Computed values

[DFT-LDA] SnGeS2 in Pmc21 (remark: doubtful: it includes the strain energy of another functional's geometry): formation enthalpy = -0.4 eV atom⁻¹
[DFT (PBE)] Na3CuI4 in P-43m (remark: doubtful): direction-averaged hole mass mh (harmonic mean) = 2.393 m0
[DFT-LDA] TaMoS2Se2 in P3m1: DOS within ~0.2 eV of EF = 0.444 states/eV per atom
[DFT-LDA] HfTaNb2N4 in Pmm2, biaxially strained by -1.5% in the (001) plane, cell otherwise fixed: average nearest-neighbor distance = 2.158 Å, minimum first-shell distance around Nb = 2.163 Å, maximum first-shell Nb–neighbour separation r_max = 2.191 Å
[GFN1-xTB (tight binding)] In2GaN3 in P-3m1, +0.75% biaxial strain parallel to (10-10): lowest optical-branch frequency at the BZ center (negative for an imaginary mode) = 90.89 cm⁻¹
[DFT (PBE)] Lu3Co3Bi4 in I-43d: maximum local spin moment = 0.590 Bohr magnetons
[PET-MAD-S 1.6 (machine-learned potential)] CsYCdN2 in P-4m2: polycrystalline shear modulus in the Voigt-Reuss-Hill approximation = 19.75 GPa, Hill-averaged Young's modulus = 51.05 GPa, elastic stiffness constant C11 = 95.06 GPa, elastic stiffness constant C12 = 48.19 GPa, elastic stiffness constant C13 = 12.12 GPa, elastic stiffness constant C33 = 58.42 GPa
[DFT (PBE)] TiWSe5 in I4mm: DOS within ~0.2 eV of EF = 0.637 states/eV per atom
[DFT-LDA] La2RuAlO6 in P4/mmm, under an applied pressure of 8 GPa: DOS within ~0.2 eV of EF = 0.271 states/eV per atom
[DFT (PBE)] LiPt6Pd in P4/mmm: DOS within ~0.2 eV of EF = 1.076 states/eV per atom
[DFT-LDA] BaHgO2 in R-3m, under uniaxial strain of +1.6% in the [1-100] direction: strain energy = 0.649 meV/atom, uniaxial stress (tension positive) = 0.610 GPa
[DFT (PBEsol)] Cu2ZrN2 in P-3m1 (remark: doubtful): DOS within ~0.2 eV of EF = 0.025 states/eV per atom
[DFT (PBEsol)] magnesium germanium nitride in R3m, -0.8% biaxial strain parallel to (0001): lattice strain perpendicular to the (0001) planes = 0.316 %
[DFT (PBEsol)] W3MoO12 in I4mm: unit-cell parameter a = 7.524 Å, c lattice constant = 7.877 Å, density = 6.252 g/cc, average nearest-neighbor distance = 1.826 Å
[CHGNet 0.3.0 (machine-learned potential)] calcite-type manganese(II) carbonate: polycrystalline shear modulus in the Voigt-Reuss-Hill approximation = 19.40 GPa, Hill-averaged Young's modulus = 53.04 GPa, Poisson's ratio νH in the Hill approximation = 0.367, longitudinal wave speed cL in a polycrystal = 5.128 km/s, transverse sound velocity vt of the polycrystalline aggregate = 2.348 km/s, Debye temperature derived from elastic moduli = 355.8 K
[DFT-LDA] ordered InGa0.5Al0.5O3 in Cm (remark: doubtful: it includes the strain energy of another functional's geometry): formation enthalpy = -2.2 eV atom⁻¹
[MACE-MPA-0 (machine-learned potential)] SiO2 in Pna21, -3% uniaxial strain along [001]: strain energy = 2.741 meV/atom, uniaxial stress (tension positive) = -1.947 GPa
[DFT (PBEsol)] Pt3PdGe2Si2 in Pm: density = 12.01 g/cc, average nearest-neighbor distance = 2.462 Å, unit-cell parameter a = 5.679 Å, b = 3.602 Å, c lattice constant = 6.038 Å, β (conventional cell) = 90.09 deg
[DFT (PBEsol)] In2GaAlN4 in P3m1, -2.4% uniaxial strain along [0001]: mean strain normal to the load axis = 0.689 %
[MACE-MPA-0 (machine-learned potential)] Mg in R-3m: volume = 23 A^3/atom [lab value: Mg (P63/mmc): volume = 23.79 Å³/atom (diffraction)]
[DFT (PBE)] Li6Fe2Zn5 in I-43m: formation enthalpy = -0.1 eV atom⁻¹
[PET-MAD-S 1.6 (machine-learned potential)] CsCuTiN2 in P-4m2: formation enthalpy = -0.7 eV atom⁻¹
[HSE06@PBE] Pb2ZrSnO6 in Amm2: calculated lowest direct bandgap = 3.401 eV
[r2SCAN meta-GGA] Mg7S6Se in Imm2: CBM effective mass = 0.27 m0